Computed values

| Formula | Symmetry | System | Theory | Remark | Result | experimental value |
|---|---|---|---|---|---|---|
| FeRuSi4 | P4/mmm | 1 + 1 superlattice | LDA | - | R(589 nm) 42.36 %; refractive index at 589 nm 3.866; extinction coefficient at 589 nm 1.775; refractive index at 193 nm 2.410; extinction coefficient at 193 nm 2.695 | - |
| SrCaAg2P2 | P-3m1 | - | LDA | - | mean atomic volume 20.8 Å³ per atom | - |
| ordered Mg0.5Zn0.5PbBi2 | P4/mmm | 2 + 2 superlattice | r2SCAN | - | D(E) averaged from about 0.4 eV below to about 0.4 eV above E_F 0.496 states/eV per atom | - |
| Hg2Mg4S2Te3Se | Cm | - | HSE06 | - | mean interatomic distance between mercury and its 4 nearest neighbouring atoms 2.747 Å | - |
| ReSTe | F-43m | - | r2SCAN | - | mean atomic volume 21.7 Å³ per atom | volume 21.19 Å³/atom (diffraction) |
| Zn2VSe2S2 | P-4 | 2 + 2 superlattice | AM05 | - | D(E) averaged from about 0.4 eV below to about 0.4 eV above E_F 0.333 states/eV per atom; spin polarization ratio near the Fermi energy 87.36 %; max. atomic spin moment m_s 1.004 μB | - |
| TaWRh4Ni2 | Cm | 2 + 2 superlattice | HSE06 | - | mean atomic volume 13.4 Å³ per atom | - |
| TiRu3Al2 | Cmmm | - | MS-B86bl | - | D(E) averaged from about 0.4 eV below to about 0.4 eV above E_F 0.680 states/eV per atom | - |
| ordered TaMo0.5W0.5N | P4mm | 1 + 1 superlattice | r2SCAN | - | mean atomic volume 12.4 Å³ per atom | - |
| MgZr2In | P4/mmm | - | HSE06 | - | D(E) averaged from about 0.4 eV below to about 0.4 eV above E_F 0.672 states/eV per atom | - |
| HfPd2Cu | P4/mmm | - | RPA@r2SCAN | - | formation energy -0.50 eV/atom | - |
| RuNi | P4/nmm | - | r2SCAN+rVV10 | doubtful: it includes the strain energy of another functional's geometry | formation energy 0.15 eV/atom | - |
| Hf3Ru2Ir | P4/mmm | - | SevenNet-0 (machine-learned potential) | - | C44 33.06 GPa; ν_H 0.455; polycrystalline longitudinal sound velocity 3.893 km s⁻¹; v_t (polycrystal) 1.123 km s⁻¹; Debye temperature Θ_D from the average sound velocity 147.2 K | - |
| cubic perovskite strontium germanate | - | - | BEEF-vdW | - | formation energy -2.23 eV/atom | - |
| B19 WIr | Pmma | - | PBEsol | - | mean atomic volume 14.7 Å³ per atom | volume 14.78 Å³/atom (diffraction) |
| CuIrAl4 | P4/mmm | 1 + 1 superlattice | PBEsol | - | mean atomic volume 16.4 Å³ per atom | - |
| Co6NiPt | P4/mmm | 2 + 2 superlattice | r2SCAN | - | D(E) averaged from about 0.4 eV below to about 0.4 eV above E_F 0.861 states/eV per atom; spin polarization ratio near the Fermi energy -67.36 %; max. atomic spin moment m_s 2.072 μB | - |
| C15 NbCo2 | - | - | SCAN | - | D(E) averaged from about 0.4 eV below to about 0.4 eV above E_F 1.407 states/eV per atom | - |
| InGaAl2N3P | R3m | 2 + 2 superlattice | r2SCAN | - | D(E) averaged from about 0.4 eV below to about 0.4 eV above E_F 0.087 states/eV per atom | - |
| Ca2PN3 | Cmc21 | - | PBEsol | - | strong-absorption edge at α = 10 × 10⁴ cm⁻¹ 3.391 eV; R(589 nm) 16.53 %; refractive index at 589 nm 2.370; extinction coefficient at 589 nm 0.000; refractive index at 193 nm 2.270; extinction coefficient at 193 nm 1.046 | - |
| lanthanum tantalate (LaTaO4) | Cmc21 | - | SevenNet-l3i5 (machine-learned potential) | - | formation energy -3.24 eV/atom | - |
| CoNiGa2 | P4/mmm | 4 + 4 superlattice | PBEsol | - | crystallographic density D_x 9.155 g/cc; mean nearest-neighbour (NN) spacing 2.470 Å; cell length a 2.834 Å; unit-cell parameter c 23.22 Å; mean interatomic distance between cobalt and its 8 nearest neighbouring atoms 2.463 Å; mean interatomic distance between nickel and its 8 nearest neighbouring atoms 2.485 Å | - |
| Ti2Au | I4/mmm | - | mBEEF | - | D(E) averaged from about 0.4 eV below to about 0.4 eV above E_F 0.691 states/eV per atom | - |
| CsScO2 | R-3m | - | r2SCAN | - | electron effective mass m* 0.45 m0 | - |